| Crystal | Symmetry | System | Functional | Remark | Result | experimental value |
|---|---|---|---|---|---|---|
| wurtzite ZnO | - | (10-10) face, 5.7 Å film | Tersoff (force field) | - | surface energy σ 0.59 J m⁻² | - |
| TaWMoP3 | P3m1 | neutral W vacancy, 24-atom cell, from the pure elements | optB88-vdW | doubtful: it includes the strain energy of another functional's geometry | energy of formation 1.52 eV | - |
| ordered Mg0.5Cd0.5Cl2 | C2/m, monoclinic | isolated sheet, 2 layers | HSE06@PBE | - | EA 3.39 eV | - |
| chalcopyrite LiInTe2 | I-42d | Sn substituting for In, 1 in 8 | DFT-r2SCAN | doubtful: the moment doesn't fit the electron count, so bands are partly filled on this k-mesh | cell spin magnetic moment 0.817 μ_B; largest atomic spin magnetic moment 0.111 μ_B | - |
| 9R-ZnS | - | (11-20) face, 7.5 Å film | DFT (LDA) | - | EA 3.67 eV | ZnS (phase not stated): electron affinity 3.9 eV (300 K) |
| ordered AlSe0.5S0.5 | - | Sb replacing Se in a sheet, 1 in 9 | DFT-HSE06 | - | EA 5.37 eV | - |
| SrMgHfTiO6 | Pmmm, orthorhombic | - | DFT-HSE06 | doubtful: it includes the strain energy of another functional's geometry | enthalpy of mixing ΔH_mix from the P4/mmm end members Sr2HfTiO6 and Mg2HfTiO6 2.921 meV/atom | - |
| CoAgCu2 | P3m1, trigonal | - | EAM (force field) | - | atomic volume 13.3 Å³/atom | - |
| trigonal LiNbO3 | - | (11-20) face, 10.3 Å film | DFT-PBEsol | - | ionization potential (IP) 7.00 eV | - |
| beta-InSe | P63/mmc | - | HSE06@PBE | - | calculated VBM–CBM gap 0.98 eV | band gap 1.28 eV |
| LaNi2P2 | I4/mmm | (100) surface, 4.0 Å film | r2SCAN+rVV10 | - | density of states N(E) averaged over approximately E_F ± 0.2 eV 0.551 states/eV per atom | - |
| Zr3SiGe2N8 | C2, monoclinic | - | GLLB-SC | - | directionally averaged hole effective mass (harmonic mean) 1.038 m_0 | - |
| W2Mo | Fmmm, orthorhombic | (010) face, 8.9 Å film | DFT-PBE | doubtful: it includes the strain energy of another functional's geometry | surface energy σ 3.11 J m⁻² | - |
| Ag5PS4Cl2 | Amm2 | As substituting for S (4-fold site), 1 in 12 | PET-OMat-S (machine-learned potential) | - | substitution energy E_sub 1.29 eV | - |
| Sc2InN3 | P-3m1, trigonal | (10-10) face, 5.6 Å film | DFT-PBE | doubtful: it includes the strain energy of another functional's geometry | surface energy σ 2.66 J m⁻² | - |
| FeCoNi2 | Pmmm, orthorhombic | (110) face, 6.0 Å film | DFT (LDA) | - | work function Φ 5.15 eV | - |
| bulk Janus 3R-MoSSe | - | isolated sheet, 4 layers | PBE+D3(BJ) | - | cleavage energy E_cl 0.66 J m⁻² | - |
| ordered Sb2Se0.5Te2.5 | - | neutral Te-site vacancy (site 1 of 3) in a sheet, 20-atom cell | DFT-PBEsol | doubtful | EA 4.24 eV | - |
| CdSnS2 | R3m | - | revTPSS | - | electron band mass 0.42 m_0 | - |
| ordered Cd0.5Zn0.5S | P3m1, trigonal | (11-20) face, 4.0 Å film | AM05 | - | EA 3.32 eV | - |
| rock-salt BaTe | Fm-3m, cubic | (110) face, 14.7 Å film | DFT-PBEsol | - | ionization potential (IP) 3.98 eV | BaTe (cubic, Fm-3m): ionisation energy 4.8 eV (298 K, photoelectric threshold) |
| ordered Zr0.5Ti0.5Si | Pmn2_1, orthorhombic | (100) face, 5.6 Å film | DFT (LDA) | - | work function Φ 4.12 eV | - |
| GeSb2Se2Te2 | R3m, rhombohedral | - | rev-vdW-DF2 | - | calculated VBM–CBM gap 0.27 eV | - |
| CaTiO3 | R-3, rhombohedral | - | r2SCAN+rVV10 | doubtful | electron band mass 2.83 m_0 | - |